When monoclinic La2YAlO6 (C2/m) is calculated with SevenNet-0 (machine-learned potential) (remark: without LO-TO splitting), the highest phonon wavenumber at q = 0 (without LO–TO splitting) is 659 1/cm. When monoclinic Ge2Bi2Se5 (Cm) is calculated with PET-MAD-S 1.6 (machine-learned potential) (remark: without LO-TO splitting), the highest phonon wavenumber at q = 0 (without LO–TO splitting) is 194 1/cm. When monoclinic AuAgPb3 (C2) is calculated with MACE-MPA-0 (machine-learned potential) (remark: without LO-TO splitting), the highest phonon wavenumber at q = 0 (without LO–TO splitting) is 107 1/cm. Measurements on unstrained SiC (3C (zinc blende), F-43m) find a highest zone-centre phonon of 797.5 cm⁻¹ (292 K, FTIR reflectance). When 3C-carborundum (-2% (001) biaxial strain) is calculated with PBE (remark: without LO-TO splitting), the highest phonon wavenumber at q = 0 (without LO–TO splitting) is 803 1/cm. We ran SevenNet-l3i5+D3(BJ) (machine-learned potential) on orthorhombic titanium orthosilicate (Cmmm) (remark: without LO-TO splitting) and found that its highest phonon wavenumber at q = 0 (without LO–TO splitting) is 816 1/cm. We ran PBE+D3(BJ) on 1T-titanium(IV) selenide (under an applied pressure of 1.5 GPa) (remark: without LO-TO splitting) and found that its highest phonon wavenumber at q = 0 (without LO–TO splitting) is 322 1/cm. We ran PBE on hexagonal NaSrP (P-62m) (+1% biaxial (0001) strain at constant perpendicular cell length) (remark: without LO-TO splitting) and found that its highest phonon wavenumber at q = 0 (without LO–TO splitting) is 230 1/cm. We ran EAM (force field) on trigonal PtNiCu3 (P3m1) (remark: without LO-TO splitting) and found that its highest phonon wavenumber at q = 0 (without LO–TO splitting) is 294 1/cm. We ran PBE on a freestanding sheet of ordered Ge0.5Sn0.5Se2 (remark: without LO-TO splitting) and found that its highest phonon wavenumber at q = 0 (without LO–TO splitting) is 272 1/cm. We ran PET-OMat-S (machine-learned potential) on Ga5AlP3As3 (Cm) (remark: without LO-TO splitting) and found that its highest phonon wavenumber at q = 0 (without LO–TO splitting) is 413 1/cm. When orthorhombic HfV3O8 (Immm) is calculated with MACE-MPA-0 (machine-learned potential) (remark: without LO-TO splitting), the highest phonon wavenumber at q = 0 (without LO–TO splitting) is 747 1/cm. When cubic titanium disulphide (under an applied pressure of 8 GPa) is calculated with PET-OMAD-S (machine-learned potential) (remark: without LO-TO splitting), the highest phonon wavenumber at q = 0 (without LO–TO splitting) is 403 1/cm. When Pd2Au (Immm) (+2.25% shear strain between [100] and [010]) is calculated with PET-MAD-S 1.6 (machine-learned potential) (remark: without LO-TO splitting), the highest phonon wavenumber at q = 0 (without LO–TO splitting) is 172 1/cm. When HgCdSe2 (P3m1) is calculated with PBEsol+D3(BJ) (remark: without LO-TO splitting), the highest phonon wavenumber at q = 0 (without LO–TO splitting) is 191 1/cm. We ran PET-MAD-S 1.6+D3(BJ) (machine-learned potential) on orthorhombic SiPBr (Ima2) (remark: doubtful: it relaxed to a cell whose proportions differ from the given one's by over 8%; without LO-TO splitting) and found that its highest phonon wavenumber at q = 0 (without LO–TO splitting) is 625 1/cm. We ran MACE-MPA-0 (machine-learned potential) on Al2Zr2O7 (C2/m) (remark: without LO-TO splitting) and found that its highest phonon wavenumber at q = 0 (without LO–TO splitting) is 870 1/cm.